Simulation summary

compound, space group, case, theory, result, observed
anti-Ruddlesden-Popper Ba₄Sb₂O, "I4/mmm, #139", -, DFT-PBEsol, volume 35.6 Å³/atom, volume = 33.55 Å³/atom (diffraction)
VNbO₄, "Cmmm, #65", -, DFT-PBEsol, density of states within about 0.2 eV of the Fermi energy 0.553 states/eV per atom; spin polarization around the Fermi energy 82.95 %; maximum site-projected spin moment 1.486 μB; relative energy vs. the Cm polymorph -4.27 meV atom⁻¹, -
K₆TaNbSe₁₆, "C2, #5", +1% biaxial strain in the (001) plane, SevenNet-0 (machine-learned potential), "strain energy per atom 0.057 meV atom⁻¹; average in-plane normal stress (+ tensile, − compressive) 0.006 GPa", -
CaCdZn, "Ima2, #46", +1.5% biaxial strain in the (001) plane, DFT-PBE, "density of states within about 0.2 eV of the Fermi energy 0.595 states/eV per atom; strain energy per atom 2.328 meV atom⁻¹; average in-plane normal stress (+ tensile, − compressive) 1.144 GPa", -
Ni3Ag3Sn2, Pmm2, +0.8% uniaxial strain along [001], DFT-PBE, "density of states within about 0.2 eV of the Fermi energy 0.608 states/eV per atom; strain energy per atom 0.052 meV atom⁻¹; uniaxial stress (+ tensile, − compressive) 0.317 GPa", -
Ce4AuCdCu2, Pmmm, -, DFT-PBEsol, density of states within about 0.2 eV of the Fermi energy 2.157 states/eV per atom, -
HfFe₂, "Fd3̄m, #227", -, SevenNet-l3i5 (machine-learned potential), frequency of the lowest Γ-point optical mode (negative values denote imaginary frequencies) 118.5 cm-1, -
Ga2AlSb3, P3m1, -, MACE-MPA-0+D3(BJ) (machine-learned potential), volume 28.8 Å³/atom, -